formula  space group  system  observed  functional  remark  result
tetragonal Sn$_{2}$HgS$_{3}$  I4/mmm  neutral S-on-Sn antisite, 30-atom cell  -  vdW-DF-C09  -  density of states N(E) averaged over approximately E$_{F}$ ± 0.4 eV 0.327 states/eV per atom
orthorhombic Ti$_{6}$Nb$_{3}$Fe$_{2}$Co  Cmmm  -  -  AM05  -  net magnetic moment μ 0.03 μB/atom
rhombohedral Co$_{4}$Pd$_{2}$Ni (11$\bar{2}$0)  R3m  3.9 Å film  -  DFT-PBEsol  -  net magnetic moment μ 1.30 μB/atom
SrRuGe3  P63/mmc  neutral Sr vacancy, 30-atom cell  -  optB88-vdW  -  density of states N(E) averaged over approximately E$_{F}$ ± 0.4 eV 0.470 states/eV per atom
orthorhombic AuAl (010)  Pnma  7.0 Å film  -  MGGAC  -  work function φ 4.35 eV
Pt4S3Se4Te  Cm  neutral Se vacancy (site 1 of 4), 24-atom cell  -  r2SCAN+rVV10  -  mean outward relaxation of the nearest neighbours around the defect 0.057 Å; displacement d$_{max}$ of the most displaced host atom 0.102 Å
monoclinic CaP$_{4}$  P2$_{1}$/c  neutral missing P atom (4-fold site), 30-atom cell  -  DFT (r2SCAN)  doubtful  theoretical maximum gap around the Fermi energy 0.226 eV
rhombohedral SrBi$_{2}$S$_{4}$  R$\bar{3}$m  substitutional Pb impurity at the Bi site, 1 in 8  -  DD-RSH-CAM  -  theoretical maximum gap around the Fermi energy 1.111 eV; net magnetic moment of the simulation cell (spin only) 1 μ_B; highest spin moment of any atom 0.143 μ_B
hexagonal Ca$_{2}$Mg$_{3}$Ag  P6$_{3}$/mmc  -  -  PET-OMat-S (machine-learned potential)  -  heat of formation -0.20 eV/atom
monoclinic Ba$_{4}$CuAu$_{2}$  C2/m  -  -  PET-OMat-S (machine-learned potential)  -  K$_{0}$ 19 GPa
orthorhombic TaAu$_{5}$ (010)  Amm2  5.6 Å film  -  DFT-PBEsol  doubtful: the cells may differ in a second way, such as a distortion that only some of them made, so their differences needn't come from the stated change  mean nearest-neighbor separation 2.664 Å; separation of the film's two opposite outermost atomic planes 5.793 Å; minimum interatomic distance 2.624 Å
tetragonal WMo$_{2}$Cr  P4mm  substitutional Ta impurity at the W site, 1 in 8  -  DFT (r2SCAN)  -  density of states N(E) averaged over approximately E$_{F}$ ± 0.4 eV 0.555 states/eV per atom
triclinic CuWO$_{4}$ (110)  -  3.4 Å film  -  DFT (r2SCAN)  not the ground state  net magnetic moment μ 0.17 μB/atom
Pb3SnS2Se2  Cmmm  -  -  DFT (r2SCAN)  -  a-axis length 8.543 Å; b-axis lattice constant 12.10 Å; lattice parameter c 4.270 Å
ZnSnSb2  I-42d  Re substituting for Zn, 1 in 8  undoped ZnSnSb2 (I-42d): band gap 0.4 eV  hybrid DFT (HSE06)  -  theoretical maximum gap around the Fermi energy 0.346 eV; theoretical HOMO-LUMO energy gap ΔE$_{HL}$ 0.000 eV
orthorhombic Li$_{9}$BiSb$_{2}$ (001)  Immm  13.9 Å film  -  DFT-PBEsol  -  specific surface energy 0.60 J/m^2